r²SCAN run on Mg6IrBi2 intermetallic (space group P-62m), (11-20) slab finished: γ_surf = 0.61 J/m^2
r²SCAN run on huntite-type holmium aluminum borate finished: largest principal value of the r2SCAN BTE lattice thermal conductivity tensor at 300 K = 10.19 W/m-K
r²SCAN run on magnesium rhodium germanide Mg5Rh6Ge (space group Immm) finished: electrical resistivity of a square nanowire 8 nm wide at 300 K (r2SCAN, with any SOC correction) = 18.8 uOhm cm, r2SCAN Drude scattering time τ of electrons at 300 K, including any SOC correction = 26.5 fs, ρ_ph(77 K) from Ziman's formula (r2SCAN, with any SOC correction) = 1.02 uOhm cm, ħω_p (r2SCAN, incl. any SOC correction) = 5.35 eV, temperature coefficient of the phonon-limited resistivity at 300 K (r2SCAN, with any spin-orbit correction) = 0.363 % per K, resistivity along the most resistive direction divided by that along the least resistive (r²SCAN, any spin-orbit correction included) = 1.03
r2SCAN+rVV10 run on ordered Sr0.5Ca0.5O2 (space group C2) finished: average volume per atom = 13.7 Å³/atom
r2SCAN+rVV10 run on Ge4SiTe6 (space group Cc) finished: theoretical band gap E_g = 0.77 eV
r2SCAN+rVV10 run on HfTa5Mo6 intermetallic (space group Immm) finished: theoretical band gap E_g = 0.00 eV
r²SCAN run on magnesium mercury zinc selenide Mg2HgZnSe4 (space group I-42m) finished: largest principal value of the r2SCAN BTE lattice thermal conductivity tensor at 300 K = 2.73 W/m-K
an optimally tuned hybrid (PBE-based) run on CNa2O7PSc (space group P21/m) finished: theoretical direct–fundamental bandgap difference (optimally tuned hybrid functional) = 0.07 eV, short-range HFX fraction α_SR (tuned) = 40.0 %, mean-square spread of the Wannier orbital chosen for optimal tuning = 1.48 Å²
HSE06 run on lanthanum tungsten oxide La3WO7 (space group Pnma) finished: average volume per atom = 14.9 Å³/atom
HSE06 run on zircon-type ScPO4 (space group I41/amd) finished: theoretical band gap E_g = 6.75 eV [expt.: optical gap 7.5 eV (powder, exciton peak in VUV luminescence excitation spectrum)]
r²SCAN run on Na3GaS3 (space group P21/c), (10-2) surface finished: γ_surf = 0.32 J/m^2
r2SCANh run on indium aluminum arsenide InAl2As3 (space group Cc) finished: electronic part of the relative permittivity (ε_el) = 8.78, min. optical phonon freq. (Γ point) = 59 cm-1, highest Γ-point phonon frequency including LO–TO splitting = 386 cm-1
r²SCAN run on BiCuS2 (space group Pnma) finished: theoretical direct band gap = 0.88 eV [expt.: band gap 1.65 eV (approximate value)]
r²SCAN run on ZnTi6N4 (space group P63/mmc) finished: min. optical phonon freq. (Γ point) = -45 cm-1, highest zone-centre vibrational wavenumber excluding the longitudinal-optical (LO) shift = 593 cm-1
r²SCAN run on yttrium nickel germanide YNi4Ge2 (space group P42/mnm), (310) slab, without spin polarization finished: vacuum work function = 4.05 eV
r²SCAN run on scandium gallium carbide Sc3GaC (space group Pm-3m), (310) slab finished: γ_surf = 1.91 J/m^2
r²SCAN run on yttrium platinum boride Y2Pt8B (space group Amm2), (131) slab finished: γ_surf = 1.63 J/m^2
r²SCAN run on calcium copper silicide Ca3Cu4Si4 (space group Immm) finished: theoretical band gap E_g = 0.00 eV
r2SCAN+rVV10 run on ditellurium pentoxide (space group P21) finished: modulus of rigidity (G) = 46 GPa, Young's modulus E = 109 GPa
r²SCAN run on titanium aluminum carbide Ti5Al2C3 (space group R-3m) finished: electrical resistivity of a square nanowire 8 nm wide at 300 K (r2SCAN, with any SOC correction) = 20.0 uOhm cm, r2SCAN Drude scattering time τ of electrons at 300 K, including any SOC correction = 26.3 fs, ρ_ph(77 K) from Ziman's formula (r2SCAN, with any SOC correction) = 0.94 uOhm cm, ħω_p (r2SCAN, incl. any SOC correction) = 3.45 eV, temperature coefficient of the phonon-limited resistivity at 300 K (r2SCAN, with any spin-orbit correction) = 0.452 % per K, resistivity along the most resistive direction divided by that along the least resistive (r²SCAN, any spin-orbit correction included) = 7.09
r2SCAN+D4 run on yttrium nitride Y4N3 (space group R-3m) finished: modulus of rigidity (G) = 65 GPa, Young's modulus E = 164 GPa
r²SCAN run on Cs4O5Te (space group I4) finished: heat of formation = -1.54 eV per atom
phonons alone in r2SCAN, at 300 K run on CaZn5 intermetallic (space group P6/mmm), spin-orbit: if heavy finished: phonon-limited electrical resistivity at 300 K (r2SCAN, including any spin-orbit correction) = 12.19 uOhm cm, electron MFP at 300 K (r²SCAN, incl. SOC correction if any) = 10.7 nm
r²SCAN run on magnesium cadmium zinc selenide Mg2CdZn2Se5 (space group Imm2) finished: modulus of rigidity (G) = 21 GPa, Young's modulus E = 56 GPa